Simulation summary

| formula | symmetry | method | magnetic moment per atom [μB/atom] | observed |
|---|---|---|---|---|
| Fe₂Ni₂PdPt₃ | Pmmm | r2SCAN meta-GGA | 1.27 | - |
| MnAuSn | F-43m | DFT (PBE) | 1.36 | saturation moment per atom = 1.267 μB (saturation magnetisation) |